DFT results

orthorhombic Pt2Rh3Ca2B4 in Fmmm, orthorhombic by HSE06 => volume 14 Å³/atom
rocksalt ScN in Fm-3m, cubic, (110) biaxial strain, ε = +1.5% by HSE06 => volume 12 Å³/atom [measured: unstrained ScN (Fm-3m): volume = 11.46 Å³/atom (diffraction)]
Mg5NiO6 in C2/m by r2SCAN => volume 9 Å³/atom
trigonal Ge5SnS5Te in P3m1, trigonal, (0001) biaxial strain, ε = -3.6% by rVV10 => volume 25 Å³/atom